According to r²SCAN, YNbO4 (P-4m2) (at 10 GPa) has a calculated E_g of 2.1 eV. As measured, YNbO4 (monoclinic fergusonite, C2/c) at ambient pressure has a band gap of 4.55 eV (powder, UV-vis diffuse reflectance).

According to HSE06@PBE, InAl2N3 (Cmc2_1) has a calculated E_g of 3.5 eV.

At the GW (G0W0 from PBEsol) level, cubic ZrO2 (Fm-3m) shows a calculated E_g of 4.8 eV. In experiments on it, the band gap is 5.8 eV (cubic fluorite, indirect).

According to GW (G0W0 from PBE), Cd3S2Se (P3m1) has a calculated E_g of 1.3 eV.

At the HSE level, Ba2TiSnO6 (P4/mmm) shows a calculated E_g of 3.3 eV.

According to PBE+D3(BJ), TaMoS2Se2 (P-6m2) (-1% biaxial strain parallel to (0001)) has a calculated E_g of 0.0 eV.

According to rSCAN, Ta3VN4O4 (Cm) (uniaxially strained by +3% along [010]) has a calculated E_g of 1.4 eV.

According to TPSS, Sc2NBr3 (Ibam) (at 3 GPa) has a calculated E_g of 1.9 eV.

According to rSCAN, SiO2 (C222_1) (-2% biaxial strain parallel to (001)) has a calculated E_g of 6.4 eV. As measured, unstrained SiO2 (phase not stated) has a band gap of 8.6 eV (bulk).

At the HSEsol level, In2GaP3 (Imm2) shows a calculated E_g of 1.6 eV.

At the HSE level, GaAl7As8 (P-4m2) (+1% biaxial strain parallel to (001)) shows a calculated E_g of 2.0 eV.

At the GGA-PBE level, orthorhombic MgSiN2 (uniaxially strained by -2% along [100]) shows a calculated E_g of 4.1 eV. Experimentally, unstrained MgSiN2 (Pna21) has a band gap of 5.6 eV (X-ray emission and absorption).

According to HSE, rhombohedral LaGaO3 (R-3c) has a calculated E_g of 5.5 eV. As measured, LaGaO3 (orthorhombic perovskite, Pnma) has a band gap of 4.4 eV.

At the WC level, RbLaAu4O8 (I-4) (-2.4% biaxial strain in the (001) plane) shows a calculated E_g of 1.3 eV.

According to HSE06@PBE, Pb2SeSO6 (Pm) (-1% biaxial strain parallel to (010)) has a calculated E_g of 4.1 eV.

At the PBEsol0 level, Na4H3F (P4/mmm) (+2.25% shear strain between [110] and [001]) shows a calculated E_g of 5.7 eV.

At the rSCAN level, Sr2PH (P3m1) shows a calculated E_g of 1.7 eV.

At the PW91 level, BaAl2SnO6 (R32) shows a calculated E_g of 0.4 eV.

According to GW (G0W0 from PBE), BaS2 (Cmmm) has a calculated E_g of 2.3 eV. Experimentally, BaS2 (C2/c) has a band gap of 2.7 eV (film, 295 K, optical transmission).

At the HSE level, Li2H2SbCl (Pm) shows a calculated E_g of 1.0 eV.

At the GW (G0W0 from PBE) level, zinc-blende InP (F-43m) shows a calculated E_g of 1.2 eV. In the lab, it shows a band gap of 1.35 eV (300 K).

According to DFT-LDA, SbGaSe2Te (Cm) has a calculated E_g of 0.0 eV.

According to GGA-PBEsol, TiNb2TaO8 (Pm) (+0.8% biaxial strain in the (010) plane) has a calculated E_g of 0.0 eV.

At the GGA-PBE level, HfW2TiSi4 (Pm) (-1% biaxial strain parallel to (001)) shows a calculated E_g of 0.0 eV.

At the mBJ level, cubic perovskite YAlO3 shows a calculated E_g of 3.9 eV.

At the GGA-PBE level, TaNbO5 (Pm) (+2% biaxial strain parallel to (010)) shows a calculated E_g of 2.0 eV.

At the RPBE level, In2Al3P3As2 (R3m) (+2.4% biaxial strain parallel to (0001)) shows a calculated E_g of 1.1 eV.

At the PBE+D4 level, a two-dimensional crystal of GaTe (biaxially strained in plane by +3%) shows a calculated E_g of 1.3 eV.

At the GGA-PBE level, Ga3Al3As5P (P3m1) shows a calculated E_g of 0.8 eV.

At the GGA-PBEsol level, GePbCSn (R3m) shows a calculated E_g of 0.0 eV.

At the GW (G0W0 from PBE) level, matlockite-type CaHBr (+2% biaxial strain parallel to (001)) shows a calculated E_g of 6.0 eV.

According to r²SCAN+rVV10, Pb2ZnF6 (I4/mmm) (at 5 GPa) has a calculated E_g of 4.3 eV.